Computed values

PBEsol predicts that orthorhombic CaFeOTe in Cmcm has a volume of 19 Å^3/atom. r2SCAN-L gives trigonal Ge3Si2C in P3m1 (-3% uniaxial strain along [0001]) a near-Fermi-level density of states (DOS, window half-width ≈ 0.4 eV) of 0.102 states/eV per atom. PBEsol gives rhombohedral CuCN2 in R-3m (-3% uniaxial strain along [0001]) a volume of 10 Å^3/atom. Experimentally, unstrained CuCN2 (Cmcm) has a volume of 10.86 Å³/atom (diffraction). HSE12s predicts that hexagonal V4ZnC2As in P-6m2 (-0.75% uniaxial strain along [11-20]) has a volume of 12 Å^3/atom. HSE06 gives cubic Cs2AgRhCl6 in Fm-3m a calculated energy band gap of 2.3 eV. PBEsol predicts that PuOs2Ge2 in I4/mmm has a volume of 17 Å^3/atom. HSE06 gives wurtz-stannite MgCu2SiSe4 a longest center-to-vertex distance in the Se coordination polyhedron of 2.611 Å. SOGGA gives orthorhombic La4GePTe2 in Imma (Imma order with 62% unlike pairs) (remark: doubtful: it includes the strain energy of another functional's geometry) an enthalpy of formation of -1.4 eV/atom.